DFT results

Formula, Symmetry, System, Theory, Calculated band gap [eV], measured
W2MoReS8, "P3m1, no. 156", "ε_[11-20] = -1.2%, uniaxial", PBE+D3(BJ), 0.00, -
Ga2AlP3, "P3m1, no. 156", -, WC, 1.37, -
Ti2NbAl5, "Pmm2, no. 25", under biaxial strain of -2% in the (100) plane, LDA, 0.00, -
Hf2WTiO8, Cmm2, -, SCAN, 0.00, -
Mg3CdZn2S6, "Pm, no. 6", -, mBJ, 3.68, -
hexagonal boron nitride, -, -, GW (G0W0 from PBE), 4.87, "band gap 5.95 eV (hexagonal, single crystal, direct)"
InGa3Al2N6, "Pm, no. 6", "ε_[010] = +2%, uniaxial", HSE06@PBE, 2.71, -
Rb2AgInCl6 double perovskite, Fm-3m, -, r2SCAN+D3(BJ), 1.42, -
SrZrPd4Ga4, P4mm, -1.5% biaxial strain in the (001) plane, GGA-PBE, 0.00, -
Sr2SiCO6, "R32, no. 155", under biaxial strain of +3% in the (0001) plane, GGA-PBE, 3.21, -
Y2InGaO6, "P-6m2, no. 187", -, GGA-PBE, 2.39, -
Ge4S2SeTe, "Pm, no. 6", "ε_[100] = +2%, uniaxial", r²SCAN, 0.80, -
RuAl2Co, Fm-3m, at 10 GPa, AM05, 0.00, -
RuPBr, "P-6m2, no. 187", at 1.5 GPa, rVV10, 0.00, -
LuGaO3, "P63/mmc, no. 194", at the lattice parameters of LuAlO3, HSE06@PBE, 4.76, -
baddeleyite-type titanium(IV) oxide, -, -, GGA-PBEsol, 2.33, TiO2 (phase not stated): band gap 3.0 eV (bulk)
CdZnTe2, R3m, -1.2% biaxial strain in the (0001) plane, HSE06@PBE, 1.35, -
8H-zinc monosulfide, -, "(0001) plane strained biaxially by +2.4%, remaining dimensions unchanged", HSE06@PBE, 3.02, "unstrained ZnS (8H, P63mc): band gap 3.83 eV"
Hg2PBr, "R3m, no. 160", at the lattice parameters of Hg2PCl, GGA-PBE, 0.00, -
HfNiSi, "F-43m, no. 216", at 4 GPa, GW (G0W0 from PBE), 1.31, -
silver sulfobromide, "Fmm2, no. 42", -, LDA, 0.25, "Ag3SBr (cubic anti-perovskite, Pm-3m): band gap 0.97 eV (film, photothermal deflection spectroscopy)"
SrPbZr2O6, "Pmm2, no. 25", -, PW91, 3.38, -
In3SbS2Se4, Cm, +1% uniaxial strain along [100], LDA, 0.32, -
LaAl2B, "P6222, no. 180", "ε_[11-20] = -1%, uniaxial", GGA-PBEsol, 0.00, -